Simulation summary

r²SCAN run on orthorhombic Sc2S2Te [Immm, orthorhombic], +3% biaxial strain parallel to (001), zero out-of-plane strain finished: calculated bandgap = 1.37 eV
GFN1-xTB (tight binding) run on CoNb6 [I4/mmm], +1.5% uniaxial strain along [001], other dimensions held finished: energy difference ΔE with respect to the unstrained lattice = 3.185 meV/atom, uniaxial normal stress (compression negative) = 2.363 GPa
r²SCAN run on LuAu2O4 [I41/a] finished: density = 11.96 g/cc, average nearest-neighbor distance ⟨d_NN⟩ = 2.124 angstrom, lattice parameter a = 5.936 angstrom, length of lattice vector c = 9.972 angstrom, average nearest-neighbor distance at the 4-coordinate Au site = 2.094 angstrom
N12-SX run on tetragonal Ga2Al2NAs3 [P-4m2, tetragonal], +2.25% biaxial strain parallel to (001), zero out-of-plane strain finished: strong optical absorption onset E_onset at 10 μm⁻¹ = 2.151 eV, reflectivity at 589 nm = 31.67 %, n(589 nm) = 3.528, k (589 nm) = 0.385, n(193 nm) = 1.914, k (193 nm) = 2.916
GGA-PBEsol run on TaIr2Al5 [I4/mmm] (remark: without LO-TO splitting) finished: ω_max(Γ) = 380 cm⁻¹
GGA-PBEsol run on Sc4As3S [Cmmm], on the lattice of Sc4P3S finished: electronic density of states near the Fermi level (within about 0.2 eV) = 0.219 states/eV per atom
GGA-PBEsol run on triclinic Pt4PdCo7 [P-1, triclinic] finished: calculated bandgap = 0.00 eV
LDA run on tetragonal SiTe2 (silicon ditelluride) [I4/mcm, tetragonal], P = 1.5 GPa finished: mean atomic volume = 24.5 Å³ per atom
RPA@r2SCAN run on Mo4VN4 [I4/m] finished: heat of formation = -0.40 eV atom⁻¹
MACE-MPA-0 (machine-learned potential) run on Cr2N [P42/mnm] finished: heat of formation = -0.42 eV atom⁻¹ [measured: Cr2N (P-31m): formation enthalpy -114.22 kJ/mol (298 K)]
TM run on orthorhombic WCo5 [Cmmm, orthorhombic] finished: magnetization M = 0.84 μ_B/atom
rev-vdW-DF2 run on Cu2MoSe4 [Fmm2] (remark: doubtful: it relaxed to a cell whose proportions differ from the given one's by over 8%) finished: mean atomic volume = 23.3 Å³ per atom
HSE06 run on triclinic ScPS2Se2 [P1, triclinic] finished: bulk modulus K = 25 GPa
GGA-PBEsol run on L12 Ni3Sn [Pm-3m, cubic], -0.5% (001) biaxial strain finished: mean atomic volume = 12.4 Å³ per atom [measured: unstrained Ni3Sn (Pm-3m): volume 13.03 Å³/atom (diffraction)]
rVV10 run on monoclinic C5FeO5 [C2/c, monoclinic] (remark: doubtful) finished: reciprocal of the direction-averaged inverse hole effective mass = 5.857 m_e
GGA-PBEsol run on hexagonal Mg3Y3CuSi2 [P-62m, hexagonal] finished: heat of formation = -0.55 eV atom⁻¹